[PBEsol] ordered ZnSe0.25S0.75 (P-43m): cell length a = 5.428 Å, crystallographic density D_x = 4.535 g/cc, mean nearest-neighbour distance = 2.341 Å, Se–neighbour distance averaged over the 4 closest atoms = 2.412 Å
[LDA] Cd3MnTe4 (Pmm2), substitutional antimony on the tellurium site (Sb_Te) (next to 3 Cd and 1 Mn), 1-in-16 replacement: net spin magnetization integrated over the cell = 0.991 μB, largest local spin magnetic moment μ_spin = 4.624 μB
[MACE-MPA-0 (machine-learned potential)] NiAs-type CrSb (P63/mmc), (10-10) surface, 10.1 Å film: surface energy per unit area = 0.85 J m-2
[PBEsol] WMo (Cmmm), (100) surface, 7.9 Å film: electron work function = 4.15 eV
[PBEsol+D3(BJ)] CaF2, thin film exposing the (010) face, thickness ~7 Å, Cl replacing the outermost F atoms: ionization potential (IP) = 8.02 eV
[PBE+D3(BJ)] NbWSe4 (Cm): volume per atom = 20.2 Å³ per atom
[PBEsol] FeNiSi2 (Pmn21): incompressibility = 206 GPa
[PBE+D3(BJ)] SbSI (Pnma), Te substituting for I, 1 in 8: substitution energy = 1.76 eV
[rigid-ion Morse (force field)] alpha-quartz SiO2: volume per atom = 12.7 Å³ per atom; vs observed: volume = 12.56 Å³/atom (diffraction)
[optB86b-vdW] Nb2GeS (Imm2), (010) facet, 3.5 Å thin film: electron work function = 4.75 eV
[PBEsol] LiFeVO4 (Cmcm): crystallographic density D_x = 4.020 g/cc, mean nearest-neighbour distance = 1.787 Å, cell length a = 5.672 Å, length of lattice vector b = 8.523 Å, c = 6.074 Å, Fe–neighbour distance averaged over the 6 closest atoms = 2.071 Å
[PBE] ordered Hf0.5Zr0.5O2 (C2/m): formation energy per atom = -3.44 eV per atom